| Crystal | Space group | experiment | Functional | Remark | Result |
|---|---|---|---|---|---|
| CuAu-ordered InGaP2 | P-4m2 | InGaP2 (alloy, F-43m): band gap 1.9 eV (295 K) | HSE06 | - | computed minimum direct energy gap 1.75 eV; computed electronic band gap Eg with SOC included 1.72 eV; D_calc 4.46 g/cm³; formation energy ΔEcp relative to the most competing phases 28 meV/atom |
| rhombohedral BaCeO3 | R-3, #148 | BaCeO3 (perovskite, Pnma): band gap 3.2 eV | HSE06 | - | computed minimum direct energy gap 4.23 eV |
| 3C-GaP | - | smallest direct gap 2.88 eV (0 K, optical absorption), band gap 2.25 eV (p-type) | HSE06 | - | computed minimum direct energy gap 2.79 eV; computed electronic band gap Eg with SOC included 2.23 eV |
| SmBiAl2Mo2O12 | Pc | - | r²SCAN+U | 4f levels left out | computed minimum direct energy gap 2.41 eV |